{"formula": "tetragonal Ni-Cu-Al compound Ni2Cu2Al", "sg": "I4/mmm", "case": "+2% biaxial (001) strain at constant perpendicular cell length", "xc": "r²SCAN+rVV10", "theoretical band gap [eV]": 0.00}
{"formula": "Ti2AgAl3", "sg": "Cmmm", "xc": "GGA-PBEsol", "v_L (polycrystal) [km s⁻¹]": 6.480, "polycrystalline transverse sound velocity [km s⁻¹]": 3.689, "elastic-constant Debye temperature T_D [K]": 486.7}
{"formula": "rhombohedral Al2GaSb3 (aluminum gallium antimonide)", "sg": "R3", "xc": "GGA-PBEsol", "volume per atom [Å^3/atom]": 28.9}
{"formula": "monoclinic Y2ZrN3 (yttrium zirconium nitride)", "sg": "C2/m", "xc": "r²SCAN", "volume per atom [Å^3/atom]": 13.6}
{"formula": "cubic CdO (cadmium oxide)", "sg": "Pm-3n", "xc": "GGA-PBEsol", "B_0 [GPa]": 85, "lab value": "CdO (Fm-3m): bulk modulus 150 GPa (powder, high-pressure X-ray diffraction)"}
{"formula": "orthorhombic Li3BiSe4 (lithium bismuth selenide)", "sg": "Cmmm", "xc": "HSE", "lowest zone-center optical phonon frequency (negative if imaginary) [cm^-1]": 25.14}
{"formula": "tetragonal RuCo2NiSi8 (ruthenium cobalt nickel silicide)", "sg": "P4/mmm", "case": "biaxially strained by +3% in the (001) plane", "xc": "GGA-PBEsol", "remark": "doubtful", "elastic strain energy [meV atom⁻¹]": 8.441}
{"formula": "rhombohedral KBr2 (potassium bromide)", "sg": "R-3m", "xc": "GGA-PBEsol", "lowest zone-center optical phonon frequency (negative if imaginary) [cm^-1]": 22.80, "mean clamped-ion dielectric constant": 3.386, "orientationally averaged refractive index in the long-wavelength limit": 1.840, "birefringence Δn (n_e − n_o)": 0.974}
{"formula": "orthorhombic LiAlO2 (lithium aluminum oxide)", "sg": "Pna2_1", "xc": "HSE", "lowest zone-center optical phonon frequency (negative if imaginary) [cm^-1]": 199.8}
{"formula": "trigonal La-Mg-Ni-Ga compound LaMgNi2Ga2", "sg": "P-3m1", "xc": "GGA-PBEsol", "c33 [GPa]": 137.8, "c44 [GPa]": 36.08, "polycrystalline Poisson's ratio ν (Hill average)": 0.310, "v_L (polycrystal) [km s⁻¹]": 4.678, "polycrystalline transverse sound velocity [km s⁻¹]": 2.456, "elastic-constant Debye temperature T_D [K]": 314.6}
{"formula": "rhombohedral MgHg4Se5 (magnesium mercury selenide)", "sg": "R3m", "xc": "r²SCAN", "E_f [eV/atom]": -0.49}
{"formula": "tetragonal BaO2", "sg": "I4/mmm", "case": "-0.75% uniaxial strain along [001]", "xc": "r²SCAN", "volume per atom [Å^3/atom]": 16.5, "lab value": "unstrained BaO2 (I4/mmm): volume 16.52 Å³/atom (diffraction)"}
{"formula": "tetragonal Sr-Cd compound SrCd4", "sg": "I4/mmm", "case": "constrained to the SrIn4 lattice", "xc": "PET-MAD-S 1.6 (machine-learned potential)", "lowest zone-center optical phonon frequency (negative if imaginary) [cm^-1]": 36.34}
{"formula": "Na2GeN2", "sg": "I4/mmm", "xc": "HSE", "theoretical minimum direct band gap [eV]": 1.659}
{"formula": "orthorhombic V-Mo compound V5Mo3", "sg": "Cmmm", "xc": "HSE", "theoretical band gap [eV]": 0.00}
{"formula": "GaAl2BN4", "sg": "I-42m", "xc": "r²SCAN", "a [Å]": 4.245, "lattice parameter c [Å]": 8.304, "crystallographic density D_x [g/cm³]": 4.228, "mean nearest-neighbour (NN) spacing [Å]": 1.726, "min. N–1NN distance [Å]": 1.618, "longest N–neighbour distance in the first coordination sphere [Å]": 1.618}
{"formula": "orthorhombic TiTaCSi", "sg": "Pmm2", "xc": "r²SCAN", "crystallographic density D_x [g/cm³]": 8.004, "mean nearest-neighbour (NN) spacing [Å]": 2.285, "a [Å]": 3.046, "unit-cell edge length b [Å]": 5.749, "lattice parameter c [Å]": 6.371, "average distance from the Ta site to the atoms in its nearest-neighbour shell [Å]": 2.227}
{"formula": "LaCu4In2", "sg": "I4/mmm", "xc": "GGA-PBEsol", "volume per atom [Å^3/atom]": 17.3}
{"formula": "orthorhombic LiNi2AsP", "sg": "Cmcm", "xc": "HSE", "E_f [eV/atom]": -0.50}
{"formula": "trigonal LaCdSi2 (lanthanum cadmium silicide)", "sg": "P-3m1", "xc": "optPBE-vdW", "volume per atom [Å^3/atom]": 23.8}
{"formula": "rhombohedral Cd4HgSTe4", "sg": "R3m", "xc": "Stillinger-Weber (force field)", "remark": "without LO-TO splitting", "highest optical phonon frequency at Γ [cm^-1]": 331}
{"formula": "ZrMo2CN2", "sg": "I4mm", "xc": "r²SCAN", "E_f [eV/atom]": -0.67}
{"formula": "Mg2Bi2S4IBr", "sg": "Cm", "xc": "LDA", "theoretical band gap [eV]": 1.94}
{"formula": "rhombohedral LiAuH2 (lithium gold hydride)", "sg": "R-3m", "xc": "vdW-DF2", "lowest zone-center optical phonon frequency (negative if imaginary) [cm^-1]": 149.1}